Calculated properties

PET-OMAD-S (machine-learned potential) predicts that MgHfN2 in I-42d, tetragonal has a formation energy of -1.4 eV per atom.

PBE+D3 predicts that a sheet of Sb4SSe2Te3 in Cm, monoclinic (1-layer slab) has a formation energy of -0.1 eV per atom.

PBEsol predicts that a sheet of PtS2 in P-3m1, trigonal (1-layer slab) (remark: doubtful: it includes the strain energy of another functional's geometry) has a formation energy of -0.4 eV per atom.

r2SCAN predicts that W2MoSi6 in C222, orthorhombic (remark: doubtful: it includes the strain energy of another functional's geometry) has a formation energy of -0.3 eV per atom.

PET-OMat-S (machine-learned potential) predicts that AuCuAl4 in I422, tetragonal has a formation energy of -0.2 eV per atom.

MACE-MPA-0 (machine-learned potential) predicts that TiHf2NbO8 in C2/m, monoclinic has a formation energy of -3.3 eV per atom.

PBEsol gives SrBi2O6 in P-31m a formation energy of -1.5 eV per atom.

PBEsol gives a sheet of Tl5InI6 (remark: doubtful: it includes the strain energy of another functional's geometry) a formation energy of -0.6 eV per atom.

LDA predicts that VSi2 in Fddd has a formation energy of -0.6 eV per atom. As measured, VSi2 (P6222) has a formation enthalpy of -30 kcal/mol, or -0.434 eV/atom (298 K).

LDA predicts that HfSnSe4 in I41/a (remark: doubtful: it includes the strain energy of another functional's geometry) has a formation energy of -0.7 eV per atom.

PBEsol predicts that Fe2Co3Ni3 in P-4m2 has a formation energy of 0.0 eV per atom.

PBEsol predicts that Mg7CdS4Te2Se2 in Pm, monoclinic has a formation energy of -1.1 eV per atom.

SevenNet-0 (machine-learned potential) predicts that Ga3Al2As3Sb2 in I-4m2 has a formation energy of -0.3 eV per atom.

PET-OMAD-S (machine-learned potential) gives MgAg2Al in Fm-3m, cubic a formation energy of -0.2 eV per atom.

PET-OMAD-S (machine-learned potential) predicts that AgTeSe2 in I4/mmm, tetragonal has a formation energy of 0.0 eV per atom.

vdW-DF-C09 predicts that a sheet of Hf2ZrTiS8 in P2/m, monoclinic (1-layer slab) (remark: doubtful: it includes the strain energy of another functional's geometry) has a formation energy of -1.7 eV per atom.

MACE-MPA-0 (machine-learned potential) gives CrSi in P213 a formation energy of -0.3 eV per atom. As measured, it has a formation enthalpy of -13.1 kcal/mol (298 K).

LDA predicts that Cu2InAlO4 in P2/m, monoclinic has a formation energy of -1.8 eV per atom.

PBE+D3(BJ) gives a sheet of Sb2STe2 in R3m, rhombohedral (1-layer slab) a formation energy of -0.1 eV per atom.

r2SCAN+D3(BJ)-ATM predicts that In2O3 in Pbcn, orthorhombic has a formation energy of -1.8 eV per atom. In the lab, In2O3 (cubic, Ia-3) shows a formation enthalpy of -925.79 kJ/mol, or -1.919 eV/atom (298.15 K).

PET-OMAD-S (machine-learned potential) gives In2GaP3 in I-4m2, tetragonal a formation energy of -0.3 eV per atom.

PET-OMAD-S (machine-learned potential) predicts that MgSnN2 in P3m1, trigonal has a formation energy of -0.3 eV per atom.

PET-OMat-S (machine-learned potential) gives Al3GaSb4 in P-43m a formation energy of -0.1 eV per atom.

SevenNet-l3i5 (machine-learned potential) gives AlB2-type ZrB2 a formation energy of -1.0 eV per atom. As measured, it has a formation enthalpy of -323 kJ/mol (298 K, oxygen bomb calorimetry).